Calculated properties

* orthorhombic strontium zirconium oxide [Pnma]: LDA effective mass of electrons 0.66 mₑ
* AgInI2, sheet, -1.6% uniaxial strain along a shortest lattice vector: PBE (remark: doubtful: the k-points may have missed a band edge, or a crossing of bands) effective mass of electrons 0.61 mₑ
* Hf3O8Zr [P1], (001) plane strained biaxially by -1.5%: PBE (remark: doubtful) effective mass of electrons 1.65 mₑ
* alpha-quartz silicon dioxide, (11-20) plane strained biaxially by +2%: non-SCC DFTB (tight binding) volume per atom 12.8 Å³ per atom; vs experiment: unstrained SiO2 (P3221): volume = 12.56 Å³/atom (diffraction)
* MnPSe3 [C2/m]: PBE maximum spin magnetic moment on a single atom 4.494 μ_B; vs experiment: MnPSe3 (layered rhombohedral, R-3): ordered moment = 4.666 μB (powder, for Mn, 15 K, neutron magnetic PDF)
* Al2As7Ga2In3 [R3m], (0001) plane strained biaxially by +1%: PET-OMat-S (machine-learned potential) volume per atom 26.6 Å³ per atom
* Hf2SiGeO8 [Pmmm]: PBE (remark: doubtful: it includes the strain energy of another functional's geometry) ΔE_f -2.64 eV per atom
* Au3Cu3Sn2 [Pmm2]: PBE (remark: doubtful: it includes the strain energy of another functional's geometry) ΔE_f 0.00 eV per atom
* InNaTe2 [I4/mcm]: HSE06@PBE calculated energy gap 1.30 eV
* HfSn3O8 [Cmmm], at 1.5 GPa: HSE06 calculated energy gap 2.43 eV
* TaGe2 (tantalum digermanide) [I4/mmm], P = 9 GPa: r2SCAN (remark: doubtful) mean carrier speed at the Fermi energy 7.558 10⁵ m/s
* Hf4Ti2C3N3 [Pm], +4.5% shear strain between [001] and [010]: PET-OMAD-S (machine-learned potential) strain energy per atom 13.36 meV per atom, tangential stress 8.531 GPa
* Ti3Zn5 [P4/mmm]: PBEsol density of states within about 0.2 eV of the Fermi energy 0.799 states/eV per atom, spin polarization near E_F -9.06 %
* CuN2RbTi [P-4m2], (110) plane strained biaxially by +0.8%: PBEsol ε_⊥ (normal to the (110) plane) -0.222 %
* Bi2CoFeO6 [R3]: vdW-DF-cx magnetic moment per atom 0.50 μB per atom
* Zn4GeSiO8 [P3m1]: LDA directionally averaged hole effective mass (harmonic mean) 1.286 mₑ